According to AM05, the (11-20) surface of Ca2SbBr (P-6m2) (10.6 Å film) has an electron affinity (EA) of 2.7 eV.

At the PBE+D3(BJ) level, an ultrathin sheet of trigonal SSeSn (P3m1) (4L) (remark: doubtful) shows an ionization potential of 6.2 eV.

At the PET-OMat-S (machine-learned potential) level, monoclinic AsBiNi2P2 (P2_1) shows a bulk modulus K of 106 GPa.

At the PBEsol level, trigonal AlP2Sc (P3m1) shows a static dielectric constant ε_0 of 13.

At the PBEsol level, monoclinic ordered Zn0.5Cd0.5Te0.25Se0.5S0.25 (P2) shows a cell volume per atom of 26 Å3/atom.

At the MACE-MPA-0 (machine-learned potential) level, O substituting for N (next to 4 Sc and 2 Y) in YScN2 (P4/mmm) (1 in 16) shows an energy of substitution of -3.4 eV.

According to PBEsol, a neutral v_In center (site 2 of 3) in monoclinic ordered In0.75Ga0.25As0.5Sb0.5 (Pm) (32 atoms per supercell, pure elements as reference) has an E_form of 1.4 eV.

According to PBE, the (110) surface of Fe5PtNi4 (Pmmm) (6.3 Å film) has a calculated bandgap energy of 0.0 eV.

According to PBE, a neutral S-on-Se antisite (next to 3 Cd and 1 Zn) in Cd3ZnS2Se2 (P3m1) (32-atom cell) has a mean radial shift ⟨Δr⟩ of the defect's first neighbours (negative if inward) of -0.083 angstrom and a largest host-atom relaxation distance of 0.113 angstrom.

At the PET-OMAD-S (machine-learned potential) level, zinc-blende GaP (F-43m) shows a cell volume per atom of 20 Å3/atom. Experiment gives it a volume of 20.24 Å³/atom (diffraction).

At the HSE06@PBE level, a slab model of the (001) surface of HfO2 (thickness ~10 Å, S replacing the outermost O atoms) shows a calculated minimum vertical band gap of 4.020 eV.

According to PET-MAD-S 1.6 (machine-learned potential), orthorhombic PtSn4(001) surface (Ccce) (9.6 Å thick film) has a γ_surf of 0.6 J m⁻².

According to rVV10, rhombohedral PbSe2SnTe (R3m) has a DOS within ~0.2 eV of E_F of 0.387 states/eV per atom.

According to PBE, a Br_Te center in a sheet of Sb2Se2Te (1 in every 7 substituted) (remark: doubtful) has a total spin moment m_s of the cell of 0.423 Bohr magnetons and a largest local spin magnetic moment μ_spin of 0.011 Bohr magnetons.

At the PBEsol level, a slab model of the (100) surface of Ni5Pd (~8 Å thick ({110} of the parent cubic lattice), outermost Ni replaced by Co) shows an electron work function of 4.4 eV.

According to PBE, rhombohedral ordered Mg0.2Cd0.8Se0.6Te0.4(11-20) surface (R3m) (8.8 Å thick film) has an electron affinity (EA) of 4.0 eV.

At the PBE+D3(BJ) level, S substituting for Se (6-fold site) in Sb4Se3Te3 (P-1) (1 in 9) shows an energy of substitution of -0.1 eV.

At the rev-vdW-DF2 level, orthorhombic PtSi2Zr (Pmn2_1) (remark: doubtful: it includes the strain energy of another functional's geometry) shows an E_form of -0.7 eV per atom.

According to PBEsol, orthorhombic NbP2Ti(100) surface (Imm2) (9.9 Å thick film) has an electron work function of 4.6 eV.

According to r2SCAN, a neutral v_Ir center in orthorhombic Ir2O8RuW (Cmmm) (24-atom supercell) has a DOS within ~0.4 eV of E_F of 0.359 states/eV per atom.

At the PBE level, rhombohedral C2NbTi(10-10) surface (R-3m) (4.5 Å thick film) shows an electron work function of 4.2 eV.

At the vdW-DF2 level, Sc5GaN6 (C2/m) shows a directional harmonic mean hole mass ⟨1/m_h*⟩⁻¹ of 0.365 m₀.

At the r2SCAN level, a Nb_Ti center in rutile (O2Ti) (1 in every 8 substituted) (remark: doubtful) shows a total spin moment m_s of the cell of 0.401 Bohr magnetons and a largest local spin magnetic moment μ_spin of 0.067 Bohr magnetons.

At the r2SCAN+D4 level, a neutral v_N center (site 7 of 8) in monoclinic Al3B5N8 (Cm) (32 atoms per supercell, pure elements as reference) (remark: doubtful: it includes the strain energy of another functional's geometry) shows an E_form of 6.8 eV.